| Crystal | Symmetry | Case | observed | Theory | Remark | Result |
|---|---|---|---|---|---|---|
| monoclinic Ga4PAsSb2 | Cm | - | - | HSE06@PBE | - | calculated minimum direct band gap 0.893 eV |
| WMoSSe3 | Pmn21 | -1% biaxial strain in the (010) plane | - | PBE+D3(BJ) | doubtful | average electron effective mass 0.48 m0 |
| matlockite PbFCl | - | -1.5% (001) biaxial strain | - | DFT (LDA) | - | average electron effective mass 0.45 m0 |
| rhombohedral Li2NbSbO6 | R3 | - | - | DFT (LDA) | - | density 4.992 g/cc; average nearest-neighbour interatomic distance 1.962 angstrom; unit-cell edge length a 5.185 angstrom; c-axis lattice parameter 13.91 angstrom; mean bond length between the Sb site and its 6 nearest neighbours 1.996 angstrom |
| tetragonal Fe2CoAl | P4/mmm | - | - | DFT (LDA) | - | density of electronic states g(E) within roughly 0.2 eV on either side of the Fermi level 0.982 states/eV per atom; mean carrier speed at the Fermi energy 2.309 10⁵ m/s; spin polarization ratio near the Fermi energy -56.68 %; maximum atom-resolved spin moment 1.874 μB |
| TiVO3 | R3c | at 5 GPa | - | DFT (PBEsol) | - | cell volume per atom 9.6 Å3/atom |
| Sn2SbBr | P-6m2 | on the lattice of Sn2SbCl | - | DFT (r2SCAN) | doubtful: differences from other cells or methods may come from unequal k-meshes, smearings or other settings | Voigt–Reuss–Hill shear modulus 14.84 GPa; VRH-averaged elastic modulus E 40.17 GPa; C11 57.21 GPa; C12 35.03 GPa; C13 42.05 GPa; C33 61.01 GPa |
| orthorhombic Hg2PbSe2Te | Immm | - | - | WC | - | formation energy -0.29 eV/atom |
| BiAlO3 | R3c | on the lattice of BiFeO3 | - | DFT (PBE) | - | average nearest-neighbour interatomic distance 1.977 angstrom; mean bond length between the Al site and its 6 nearest neighbours 2.020 angstrom |
| tetragonal CuSn3O4 | P4mm | - | - | rev-vdW-DF2 | - | unit-cell edge length a 3.844 angstrom; c-axis lattice parameter 9.063 angstrom; density 5.996 g/cc; average nearest-neighbour interatomic distance 2.136 angstrom |
| rhombohedral CdMnTi2O6 | R3 | +0.75% (0001) biaxial strain | - | LDA+U | - | magnetic moment per atom 0.50 Bohr magnetons per atom |
| monoclinic LiBaB3S6 | Cc | +1% (001) biaxial strain | - | HSE06@PBE | - | calculated bandgap 3.91 eV |
| cubic TaRu2 | Fd-3m | - | - | PET-OMat-S (machine-learned potential) | - | cell volume per atom 15.6 Å3/atom |
| tetragonal ErCoGa5 | P4/mmm | - | - | DFT (PBE) | - | formation energy -0.45 eV/atom |
| rock salt ScP | - | - | volume = 18.74 Å³/atom (diffraction) | PET-MAD-S 1.6 (machine-learned potential) | - | cell volume per atom 18.9 Å3/atom |
| Sn2ZrTiS8 | - | sheet | - | DFT (PBE) | - | ionization potential (IP) 6.50 eV |
| chalcopyrite BeGeP2 | - | - | - | HSE06@PBE | - | calculated minimum direct band gap 1.889 eV |
| C15 ZrZn2 | Fd-3m | -3% uniaxial strain along [001] | unstrained ZrZn2 (Fd-3m): volume = 16.86 Å³/atom (diffraction) | optB88-vdW | - | cell volume per atom 16.2 Å3/atom |
| tetragonal Pd2VO4 | P42/mbc | - | - | DFT (r2SCAN) | - | magnetic moment per atom 0.00 Bohr magnetons per atom |
| trigonal Na6S5O | P3 | - | - | MACE-MPA-0 (machine-learned potential) | - | formation energy -0.92 eV/atom |
| Ge3CO8 | C2 | on the lattice of Si3CO8 | - | MACE-MPA-0 (machine-learned potential) | - | bulk modulus B_0 44 GPa |
| orthorhombic SnGeSiN4 | I212121 | - | - | DFT (PBEsol) | doubtful | harmonic mean of the directional hole effective masses 1.721 m0 |
| Mn6Co7Al16 | Fm-3m | - | - | DFT (PBE) | - | cell volume per atom 13.4 Å3/atom |
| cubic ZnTe | F-43m | uniaxially strained by -1.5% along [110] | unstrained ZnTe (cubic, F-43m): band gap = 2.26 eV (300 K) | PBE0 | - | calculated bandgap 2.57 eV |
| trigonal Y3Sc2InAs6 | P3m1 | - | - | DFT (r2SCAN) | - | cell volume per atom 23.0 Å3/atom |
| NbWO4 | I-4m2 | - | - | SCAN | - | calculated bandgap 0.00 eV |
| 10H-SiC | P3m1 | 10 GPa | SiC (P3m1) at ambient pressure: volume = 10.34 Å³/atom (diffraction) | GFN1-xTB (tight binding) | - | cell volume per atom 10.8 Å3/atom |
| tetragonal PrScAgZn | P4mm | - | - | WC | - | magnetic moment per atom 0.62 Bohr magnetons per atom |
| tetragonal PbCaHf2O6 | P4/mmm | 3 GPa | - | DFT (PBEsol) | - | harmonic mean of the directional hole effective masses 0.510 m0 |
| orthorhombic CsAuTe | Pmma | under biaxial strain of -3.6% in the (001) plane, other dimensions fixed | - | DFT (PBEsol) | - | calculated minimum direct band gap 1.002 eV |
| hexagonal ThCo2 | P6/mmm | - | - | DFT (PBEsol) | - | calculated bandgap 0.00 eV |
| HfCl4 | P2/c | -0.5% uniaxial strain along [001] | - | DFT (LDA) | doubtful: the differences between the cells may be largely numerical noise or rounding | harmonic mean of the directional hole effective masses 1.562 m0 |